First-principles data

At the r2SCAN+D3(BJ) level, an iridium-for-indium substitution (6-fold site) in In3Se4 [R-3m] (site fraction 1/12) shows a density of states within about 0.4 eV of the Fermi level of 0.217 states/eV per atom.

At the HSE06 level, Zr substituting for Sb (next to 6 Se) in Sb2Se2Te [R3m] (1 in 14) shows a calculated widest gap near the Fermi level of 0.750 eV and a calculated gap between filled and empty levels of 0.000 eV.

At the r²SCAN level, PtZn3 [I4/mmm] shows a density of states within about 0.2 eV of the Fermi level of 0.269 states/eV per atom.

According to SOGGA, Na3AuO2(100) surface [P42/mnm] (thickness t = 4.8 Å) has an ionization potential of 3.05 eV.

At the r²SCAN level, MgCuP [F-43m] shows a mean electron effective mass of 0.44 electron masses.

At the PBEsol level, CuPtSb(110) surface [F-43m] (thickness t = 12.9 Å) shows a surface energy of 1.00 J/m².

At the HSE06 level, a silicon-for-germanium substitution in Hf3Ge [P1] (site fraction 1/8) (remark: doubtful: it includes the strain energy of another functional's geometry) shows a substitution energy of -0.09 eV.

According to HSE06, ordered BaSr0.75Ca0.25Bi [I-42m] has a calculated band gap of 0.00 eV.

At the HSE06 level, YPdAs2(101) surface [P4/nmm] (thickness t = 11.1 Å) shows a calculated band gap of 0.00 eV.

At the rMS-RPBEl level, a neutral vacancy on the titanium sublattice (site 2 of 2) in WTi3O8 [Immm] (36-atom host supercell) shows a density of states within about 0.4 eV of the Fermi level of 0.281 states/eV per atom, a spin polarisation near the Fermi level of 37.74 %, a net spin moment of the cell of 1.966 μB and a largest spin moment on one atom of 0.469 μB.

At the EAM (force field) level, MoFe4(110) surface [I4/m] (thickness t = 13.5 Å) shows a surface energy of 1.76 J/m².

According to HSE06, MgAlGaGeN4 [Ima2] (remark: doubtful: it includes the strain energy of another functional's geometry) has an energy of mixing from MgGa2GeN4 and MgAl2GeN4 in the Amm2 structure of 0.196 meV/atom.

According to rev-vdW-DF2, the (100) surface of Sr2InSn [P21/m] (18.7 Å film) has a work function of 3.19 eV.

At the r²SCAN level, Na2ThAs2(10-11) surface [P-3m1] (thickness t = 6.9 Å) shows a surface energy of 1.19 J/m².

According to BEEF-vdW, MgRhCuSn(110) surface [F-43m] (thickness t = 6.7 Å) has a work function of 4.45 eV.

According to rVV10, SrCa3S2Cl4 [Pm] has a formation energy of -2.52 eV per atom.

Experiment gives Mn3N2 (I4/mmm) an ordered moment of 3.4 μB (for Mn, 11 K, neutron powder diffraction). According to r2SCAN+rVV10, Mn3N2 [P4/mmm] has a density of states within about 0.4 eV of the Fermi level of 0.305 states/eV per atom and a largest spin moment on one atom of 3.538 μB.

At the r²SCAN level, Zr substituting for Ti in Ti2Co3Si [P63/mmc] (1 in 12) shows a substitution energy of 0.13 eV.

According to r²SCAN, Ba2PdAu3Ga4 [P-4m2] has a lattice constant a of 4.610 Å and a lattice constant c of 10.55 Å.

At the PBEsol level, ordered SrSe0.25Te0.75 [Cmmm] shows a volume of 34.6 Å³ per atom.

At the EAM (force field) level, AuAgCu2 [Pmmm] shows a bulk modulus of 121 GPa.

Measurements on InGaS3 (P61) find a band gap of 2.73 eV (imaging spectroscopic ellipsometry). At the TASK level, InGaS3 [Cc] shows a calculated band gap of 2.68 eV.

According to PBEsol, Ti2Fe(001) surface [I4/mmm] (thickness t = 9.4 Å) has a surface energy of 2.00 J/m².

At the r²SCAN level, the neutral oxygen interstitial in Hf4NbCN4 [Cm] (30-atom supercell, referenced to the pure elements) (remark: doubtful) shows a formation energy of -0.68 eV.